DFT results

crystal	symmetry	method	remark	result	measured
Sb(0001) on PbF2(111), coincidence cell 2	-	r2SCAN+rVV10 with HSE06 band edges	this method failed a lab check: a barrier's change between two metals on one substrate	n-type barrier height 2.02 eV; p-type barrier height 3.41 eV	-
P-3m1 Ti2O(0001) on P-4m2 CdZnTe2(100) [zincblende (110)]	-	r2SCAN+rVV10	this method failed a lab check: work of separation	W_sep 2.10 J/m²	-
film of BaZrO3(100) on Ba2ZrO4(001)	-	r2SCAN+rVV10	-	W_sep 2.77 J/m²; shortest interatomic distance across the interface 2.10 Å; interfacial dipole shift 1.55 eV	-
AlGaN4TiZn	Pc	DFT (r2SCAN)	-	formation energy from the elements -1.08 eV/atom	-
I-42d CuInSe2(101) on P63mc CdS(10-10)	-	r2SCAN+rVV10	-	W_sep 0.625 J/m²; shortest interatomic distance across the interface 2.56 Å; interfacial dipole shift 0.0681 eV	-
Fe3Ge on Ge(110)	-	r2SCAN with HSE06 band edges	-	n-type barrier height 0.501 eV; p-type barrier height 0.151 eV	-
film of BeO(11-20) on RbNdSe2(10-14)	-	r2SCAN+rVV10	-	W_sep 0.415 J/m²; shortest interatomic distance across the interface 2.49 Å; interfacial dipole shift 0.473 eV	-
I41/amd TiO2(112) on Pca21 Bi2MoO6(100)	-	r2SCAN+rVV10 with HSE06 band edges	-	valence band offset of TiO2 with respect to Bi2MoO6 -0.169 eV; conduction band offset of TiO2 with respect to Bi2MoO6 0.378 eV	-
film of Al(100) on CuInO2(01-12)	-	r2SCAN+rVV10	this method failed a lab check: work of separation	W_sep 1.62 J/m²	-
X2-YSO	-	DFT (r2SCAN)	-	formation energy from the elements -3.66 eV/atom	formation enthalpy -2868 kJ/mol (high-temperature drop solution calorimetry)
SiGe (34.375% Ge)–SiGe (21.875% Ge) heterointerface on a (001) Si0.75Ge0.25 substrate	-	HSE06 with spin–orbit coupling	-	conduction band offset of Si0.78125Ge0.21875 with respect to Si0.65625Ge0.34375 -0.0922 eV; valence band offset of Si0.65625Ge0.34375 with respect to Si0.78125Ge0.21875 0.120 eV; calculated band gap of Si0.65625Ge0.34375 0.996 eV; calculated band gap of Si0.78125Ge0.21875 1.02 eV	-
film of TiO2(100) (P42/mnm) on BaZrO3(100)	-	r2SCAN+rVV10	-	W_sep 1.23 J/m²; shortest interatomic distance across the interface 1.78 Å; interfacial dipole shift 1.50 eV	-